Lattice constant a: theory against experiment

NaPrTiO4 (P4/nmm)
- lab: 3.769 Å (single crystal, single-crystal X-ray diffraction)
- calculated, PBEsol: 3.711 Å

HgCr2O4 (Fd-3m)
- lab: 8.65 Å (cubic F)
- calculated, r2SCAN: 8.709 Å

BaTiS3 (P63/mmc)
- lab: 6.756 Å (diffraction)
- lab: 6.73 Å (BaNiO3 type, hexagonal axes, may be orthorhombic)
- lab: 6.743 Å (2H-BaNiO3 type)
- calculated, PBEsol: 6.637 Å

Mo4Fe2C (Fd-3m)
- lab: 11.26 Å
- calculated, PBE: 11.32 Å

pyrochlore Ho2Mn2O7
- lab: 9.905 Å (powder)
- lab: 9.899 Å (powder, X-ray diffraction)
- calculated, PBE+U: 9.996 Å

NaCl-type ThN
- lab: 5.16 Å (NaCl type)
- calculated, HSE06: 5.144 Å
- calculated, PBE0: 5.145 Å
- calculated, OFR2: 5.137 Å
- calculated, optB86b-vdW: 5.155 Å
- calculated, PBEsol: 5.124 Å
- calculated, LDA: 5.098 Å
- calculated, BEEF-vdW: 5.186 Å
- calculated, r2SCAN: 5.169 Å

MgNd2Ni2 (P4/mbm)
- lab: 7.525 Å (X-ray diffraction)
- calculated, PBE: 7.487 Å
- calculated, PBEsol: 7.338 Å

CsCl-type SmCd
- lab: 3.771 Å (diffraction)
- calculated, PBEsol: 3.813 Å

rutile-type RhO2
- lab: 4.487 Å (powder X-ray diffraction)
- lab: 4.486 Å (powder)
- lab: 4.489 Å (rutile)
- calculated, r2SCAN: 4.488 Å
- calculated, PBE: 4.528 Å
- calculated, PBEsol: 4.465 Å

half-Heusler CaAuBi
- lab: 6.851 Å (diffraction)
- calculated, r2SCAN: 6.908 Å
- calculated, PBEsol: 6.85 Å

ZnSb2O6 (P42/mnm)
- lab: 4.66 Å (tetragonal)
- lab: 4.67 Å (trirutile)
- lab: 4.653 Å (single crystal, X-ray diffraction)
- calculated, vdW-DF3-opt2: 4.711 Å
- calculated, PBE0: 4.681 Å
- calculated, HSE06: 4.683 Å
- calculated, PBEsol: 4.695 Å
- calculated, vdW-DF-cx: 4.7 Å
- calculated, LDA: 4.641 Å
- calculated, MS2: 4.696 Å
- calculated, r2SCAN: 4.682 Å

K2MgH4 (I4/mmm)
- lab: 4.036 Å (diffraction)
- calculated, PBEsol: 3.99 Å
- calculated, HSE06: 4.019 Å